GdCr6Sn6 (Cmmm) by PBE+U => E_f 0.06 eV/atom
GaP (R-3m), at 8 GPa by PBEsol => directional harmonic mean hole mass ⟨1/m_h*⟩⁻¹ 0.237 mₑ; vs lab value: GaP (F-43m) at ambient pressure: hole mass 0.5 m_e (mean value)
BaGd (Pm-3m), -2% biaxial strain parallel to (001) by LDA => ρ 6.241 g/cc, mean nearest-neighbor separation 3.711 Å, min. Gd–1NN distance 3.711 Å, maximum first-shell Gd–neighbour separation r_max 3.711 Å, ε_zz (z normal to the (001) plane) 5.646 %
LaYAl2O6 (R32), -0.8% biaxial strain in the (0001) plane by PBEsol => E(ε) − E(0) 2.051 meV atom⁻¹, average in-plane stress (σ_xx + σ_yy)/2 (tensile > 0) -3.821 GPa
Sr2TiBiO6 (P4/mmm) by SevenNet-0 (machine-learned potential) => G_Hill 69.82 GPa, VRH Young's modulus 176.5 GPa, C11 250.2 GPa, C12 54.48 GPa, C13 64.34 GPa, C33 255.6 GPa
wurtzite AlN (P63mc) by PBEsol => C33 358.0 GPa, C44 112.0 GPa, Poisson's ratio (Voigt–Reuss–Hill average) 0.251, empirical Vickers hardness estimate 18.16 GPa, longitudinal sound velocity v_l (polycrystalline) 10.55 km/s, v_t (polycrystal) 6.077 km/s; vs lab value: C33 389 GPa (wurtzite, 298 K), C44 118 GPa, Poisson's ratio 0.25 (hexagonal, ceramic), Vickers hardness 1200 kgf/mm² (hexagonal), longitudinal speed of sound 10.45 km/s (ceramic, sintered, 1-2% porosity, typical value), transverse speed of sound 6333 m/s (wurtzite)
NbP (I41md), +1.5% biaxial strain in the (100) plane, other dimensions held by PET-MAD-S 1.6 (machine-learned potential) (remark: without LO-TO splitting) => top zone-centre optical mode 343 cm⁻¹; vs lab value: unstrained NbP (non-centrosymmetric body-centred tetragonal (NbAs type), I41md): highest zone-centre phonon 389.2 cm⁻¹ (single crystal, 300 K, polarized micro-Raman)
PdCu5Sn2 (Pmm2) by PET-OMat-S (machine-learned potential) => lowest q = 0 optical phonon frequency ν_opt (minus sign if imaginary) 73.37 cm⁻¹